Calculated properties

We ran r2SCAN on ZnCa₄ (I4/mmm) and found that its atomic volume is 35 A^3/atom. When lithium hydrogen selenide (Cc) (+1.6% strain applied along the [001] axis) is calculated with HSE06, the longest H bond length in the first coordination shell is 1.468 Å and the average lateral strain is -0.430 %. When K2TlTaSe4 (I-42m) (-3.6% biaxial strain in the (001) plane, other dimensions held) is calculated with r²SCAN+D3(BJ)+SOC, the theoretical minimum vertical band gap is 2.214 eV. When Al₂ScYN₄ (P2/m) (+3.6% isotropic strain within the (001) plane) is calculated with PBEsol on HSE06 bands with spin–orbit coupling (remark: doubtful), the one-third of the trace of the electron mobility tensor at 300 K is 222.8 cm² V⁻¹ s⁻¹, the electron mobility at 300 K averaged over directions in the strained plane is 221.8 cm² V⁻¹ s⁻¹, the electron drift mobility at 300 K, perpendicular to the strain plane is 224.8 cm² V⁻¹ s⁻¹, the one-third of the trace of the hole mobility tensor at 300 K is 145.0 cm² V⁻¹ s⁻¹, the μh (strain-plane average, 300 K) is 110.6 cm² V⁻¹ s⁻¹ and the 300 K hole mobility in the direction normal to the strained plane is 213.8 cm² V⁻¹ s⁻¹. We ran SCAN on SnPbSeTe (P2/m) and found that its atomic volume is 31 A^3/atom. We ran PBEsol on ordered Ba₀.₇₅Ca₀.₂₅Te (P4/mmm) (remark: without LO-TO splitting) and found that its highest Γ-point phonon frequency is 156 cm^-1. We ran vdW-DF3-opt2 on NbZrTa2N4 (Pmm2) (remark: doubtful: it includes the strain energy of another functional's geometry) and found that its formation energy from the elements is -1.5 eV atom⁻¹. We ran r2SCAN on half-Heusler PtScSb and found that its B0 is 124 GPa. When PbGe₂Si₂ (Imm2) is calculated with r²SCAN-L, the density of states within about 0.2 eV of the Fermi energy is 0.054 states/eV per atom. When In₆PSb₅ (C222) (shear strain of +4.5% between the [100] and [010] directions) is calculated with PBEsol, the theoretical E_gap is 0.0 eV. We ran SCAN on GaAlN2 (I-42d) (remark: doubtful: it includes the strain energy of another functional's geometry) and found that its relative energy E_rel (reference: P4̄m2 structure) is -3.39 meV/atom. We ran PBEsol on GaZnCoIr (F4̄3m) and found that its formation energy from the elements is -0.3 eV atom⁻¹. We ran r2SCAN on AlNi₄Rh₂Ge₅ (I4/mmm) and found that its formation energy from the elements is -0.2 eV atom⁻¹. When ordered Ga₀.₄Al₀.₆P₀.₈As₀.₂ (Imm2) (+2.4% isotropic strain within the (010) plane) is calculated with HISS, the theoretical E_gap is 2.3 eV. We ran r²SCAN+D3(BJ) on Al4SeS5 (Cm) and found that its mean shortest distance from Se to any other atom is 2.448 Å and its mean shortest distance from S to any other atom is 2.256 Å. When ordered Rb₀.₂₅K₀.₇₅CuO (Imm2) is calculated with r2SCAN, the formation energy from the elements is -1.1 eV atom⁻¹. We ran r2SCAN on ZnCo₂V (P4/mmm) and found that its atomic volume is 11 A^3/atom. We ran PBEsol on NiAuO₂ (R3̄m) and found that its density of states within about 0.4 eV of the Fermi energy is 0.546 states/eV per atom, its spin polarization ratio near the Fermi energy is 50.67 %, its highest Γ-point phonon frequency of the simulation cell is 581.2 cm^-1 and its maximum local spin moment is 0.709 Bohr magnetons. We ran PBEsol on ZnMg₂O₃ (Immm) and found that its lowest q = 0 optical phonon frequency ν_opt (minus sign if imaginary) is 156.5 cm^-1, its direction-averaged optical dielectric constant is 3.866 and its directionally averaged long-wavelength refractive index is 1.966. We ran PBEsol on Tl₃CuAs₂Se₂ (P4̄m2) and found that its formation energy from the elements is 0.0 eV atom⁻¹. We ran LAK on hR24-WB3 (R-3m) and found that its atomic volume is 9 A^3/atom. We ran HSE06 on manganese diboride (P6₃/mmc) (using the WB₂ cell parameters) and found that its magnetization M is 1.1 Bohr magnetons per atom. As measured, unstrained MnB2 (AlB2 type, P6/mmm) has a saturation moment per atom of 0.0833 μB (bulk magnetic measurements). When CuInTe₂ (P4̄2₁m) (using the ScCuTe₂ cell parameters) is calculated with TPSS, the theoretical E_gap is 0.0 eV. In experiments on unstrained CuInTe2 (I-42d), the band gap is 1.06 eV. When SnInSb (F4̄3m) is calculated with PBEsol, the density of states within about 0.2 eV of the Fermi energy is 0.668 states/eV per atom and the mean magnitude of the group velocity on the Fermi surface is 9.118 10⁵ m/s.